We ran Stillinger-Weber (force field) on Cd3S2Se (Cm) and found that its volume is 25.8 Å³ per atom. We ran GFN1-xTB (tight binding) on InGa₂N₃ (Cm) (-1% uniaxial strain along [010]) and found that its volume is 14.1 Å³ per atom. When Mn6O (P-31m) is calculated with r2SCAN meta-GGA, the volume is 9.9 Å³ per atom. We ran PET-MAD-S 1.6 (machine-learned potential) on Hg₄SeTe₃ (I4̄2m) and found that its volume is 34.1 Å³ per atom. When MnFe₃ (P4/mmm) (-2% biaxial strain in the (110) plane) is calculated with RPBE, the volume is 11.4 Å³ per atom. We ran PET-MAD-S 1.6 (machine-learned potential) on Ti₃W₃Al₂C₄ (P3̄m1) (-2.25% biaxial strain in the (10-10) plane) and found that its volume is 12.0 Å³ per atom. We ran PET-MAD-S 1.6 (machine-learned potential) on SiC (P3m1) and found that its volume is 10.4 Å³ per atom. In the lab, SiC (R3m) shows a volume of 10.33 Å³/atom (diffraction). We ran GGA-PBE on Ti₆TaVC₄ (Cm) (at 3 GPa) and found that its volume is 12.9 Å³ per atom. We ran MACE-MPA-0 (machine-learned potential) on NbTa2 (P-3m1) and found that its volume is 18.8 Å³ per atom. When LiIn (Fd-3m) is calculated with r2SCAN meta-GGA, the volume is 19.7 Å³ per atom. Experiment gives it a volume of 19.53 Å³/atom (diffraction). We ran GGA-PBEsol on Na₃P (Fm3̄m) and found that its volume is 20.8 Å³ per atom. When Na3P (P63/mmc) is measured, the volume is 23.32 Å³/atom (165 K, diffraction). When Ni (Fm-3m) (spins ferromagnetic) is calculated with GGA-PBEsol, the volume is 10.4 Å³ per atom. Experimentally, Ni (Fm-3m) has a volume of 10.94 Å³/atom (diffraction). We ran GGA-PBEsol on TaNbO₅ (P2/m) (-1.2% biaxial strain in the (001) plane) and found that its volume is 16.9 Å³ per atom. We ran rev-vdW-DF2 on H₁₂CuSiN₂O₆ (P1̄) and found that its volume is 6.8 Å³ per atom. We ran PET-OMat-S (machine-learned potential) on TaNbVN₃ (P3m1) and found that its volume is 10.3 Å³ per atom. We ran GGA-PBE on Ga6P4AsSb (Cm) and found that its volume is 22.7 Å³ per atom.